When Rh₂HfAl (I4/mmm) is calculated with r²SCAN, the mean atomic volume is 15.3 Å³ per atom.

When cubic double perovskite Ba₂ZnWO₆ is calculated with G0W0 from r2SCAN (with r2SCAN's spin-orbit coupling added), the calculated minimum direct band gap (G0W0+SOC) is 4.87 eV and the calculated difference between the direct and fundamental band gaps (G0W0+SOC) is 0.06 eV.

We ran r2SCAN+rVV10 on BeSnP₂ (I-42d) and found that its magnetic moment is 0.00 μ_B/atom.

When BaAg₃Al₅ (Cmcm) is calculated with r²SCAN, the modulus of elasticity in shear is 34 GPa and the tensile modulus is 89 GPa.

When behierite (TaBO₄) is calculated with HSE06, of the electrons alone, at long wavelengths, the linear birefringence is 0.021 and the refractive index n is 2.113.

When the (001) surface of Ba2Sr2As2O (I4/mmm) is calculated with r²SCAN, the ionization energy is 2.64 eV.

We ran a fit to the RPA's screening (on r2SCAN's bands) on Bi₃SbO₇ (P-1) and found that its screening wave vector is 1.33 Å⁻¹.

When Pb27Sn8MoTe36 (Pmm2) is calculated with r2SCAN+rVV10 (remark: the magnetic order is undecided), the magnetic moment is 0.06 μ_B/atom.

We ran r²SCAN on the CaMgAl₃(112) surface (I-4m2) and found that its surface energy is 0.89 J/m^2.

We ran a learned potential, on slabs that it relaxed and DFT didn't on Ba₃Ge₂B₆O₁₆ (P-1) and found that its average surface energy of the equilibrium crystal shape from slabs relaxed with a machine-learned potential rather than DFT is 0.85 J/m^2, its Wulff area fraction of the main facet family from slabs relaxed with a machine-learning potential but not with DFT is 26 %, its flatness of the Wulff polyhedron based on surface slabs relaxed only with a machine-learned force field is 1.263, its Wulff shape elongation (MLIP-relaxed slabs, no DFT relaxation) is 1.21 and its ECS sphericity from MLFF-relaxed slabs without DFT relaxation is 0.89.

We ran r²SCAN on Ti3Ta2B6 (Cmmm) and found that its modulus of elasticity in shear is 224 GPa and its tensile modulus is 523 GPa.

When MgAu₂Ga (P6₃/mmc) is calculated with r²SCAN, the mean atomic volume is 18.1 Å³ per atom. As measured, it has a volume of 17.91 Å³/atom (297 K, diffraction).